Calculated properties

## FePt2Hg [P4/mmm, no. 123]
PBEsol+DMFT results
maximum long-time d-shell magnetic moment in the paramagnetic phase: 2.851 μ_B
instantaneous d-shell moment (maximum over sites): 3.003 μ_B

## CO2 [C2, no. 5], biaxially strained by -1% in the (001) plane
r2SCAN results
lowest zone-center optical phonon frequency (negative if imaginary): 154.3 1/cm
mean high-frequency relative permittivity: 2.695
polarization-averaged long-wavelength refractive index: 1.642
measured: unstrained CO2 (cubic): refractive index 1.4 (at 589 nm, solid CO2)

## TaW3Ru2 [Cmm2, no. 35]
PET-MAD-S 1.6 (machine-learned potential) results
atomic volume: 15.5 Å³ per atom

## Ta10NbV [C2/m, no. 12]
PBEsol results
θD^el: 259.8 K

## NaKCd2As2 [P4mm, no. 99]
PBEsol results
B0: 30 GPa

## Zr4Hf3TiGe4 [I-42m], on the lattice of Zr4TiNb3Ge4
r2SCAN results
average DOS within approximately ±0.4 eV of the Fermi level: 0.646 states/eV per atom

## Ge3N2 [R-3m, no. 166]
HSE06 results
remark: without LO-TO splitting
ω_max(Γ): 592 1/cm

## Mg2Cd2ZnTe5 [R3m, no. 160], sheared by +1.12% between the [0001] and [1-100] axes
PBEsol results
calculated minimum direct band gap: 1.037 eV

## CoNi3Cu2 [P3m1]
PBEsol results
remark: without LO-TO splitting
ω_max(Γ): 302 1/cm

## Sc2Co [I4/mcm, no. 140], cell parameters taken from Nb2Co
r2SCAN results
average DOS within approximately ±0.2 eV of the Fermi level: 1.029 states/eV per atom

## YAu3P [I4mm, no. 107]
HSEsol+SOC results
calculated energy gap: 0.00 eV

## MgZn3Se2STe [Cm, no. 8]
PBEsol results
transverse elastic wave velocity in the polycrystal: 2.230 km s⁻¹
θD^el: 258.6 K

## Mg2PbGePAs3 [P1], on the lattice of Mg2SnPbPAs3
HSE06 results
remark: without LO-TO splitting
ω_max(Γ): 331 1/cm

## ilmenite-type ZnTiO3 [R-3, no. 148]
r²SCAN+rVV10 results
formation energy: -2.71 eV/atom
measured: formation enthalpy -309.1 kcal/mol (298 K)

## hexagonal CrSi2, -1.2% [0001] uniaxial strain
PBEsol results
remark: without LO-TO splitting
ω_max(Γ): 493 1/cm
measured: unstrained CrSi2 (P6422): highest zone-centre phonon 456 cm⁻¹ (single crystal, 295 K, circularly polarised Raman)

## AgSn2 [Fm-3m, no. 225], biaxially strained by +1.6% in the (111) plane
PBEsol results
remark: doubtful
total energy per atom referenced to zero strain: 0.515 meV/atom

## NbRh3 [Pm-3m, no. 221]
r²SCAN+SOC results
average DOS within approximately ±0.2 eV of the Fermi level: 0.525 states/eV per atom
average band velocity magnitude at EF: 5.453 10⁵ m/s

## CaCdOS [P6_3mc, no. 186]
SG4 results
lowest zone-center optical phonon frequency (negative if imaginary): 48.19 1/cm
mean high-frequency relative permittivity: 5.169
polarization-averaged long-wavelength refractive index: 2.273
linear birefringence (e-ray index minus o-ray index): -0.072

## Nb4S3Se5 [P3m1], +2.4% uniaxial strain along [1-100]
r²SCAN+D3(BJ) results
atomic volume: 21.5 Å³ per atom

## PdO2F [C222_1, no. 20]
LDA results
remark: doubtful: it includes the strain energy of another functional's geometry
formation energy: -0.73 eV/atom

## hexagonal diamond Si [P63/mmc], +1.5% biaxial strain in the (10-10) plane
B3LYP results
calculated energy gap: 1.50 eV
measured: unstrained Si (4-layer polytype, P63/mmc): band gap 1.2 eV (optical transmission)

## Sr2PdSn3 [Cm, no. 8]
vdW-DF-cx results
average DOS within approximately ±0.2 eV of the Fermi level: 0.386 states/eV per atom

## At2I [C2, no. 5]
HISS results
calculated energy gap: 1.68 eV

## Sr2Bi2O7 [Imma, no. 74], biaxially strained by -0.5% in the (010) plane
r²SCAN+D4 results
calculated energy gap: 0.83 eV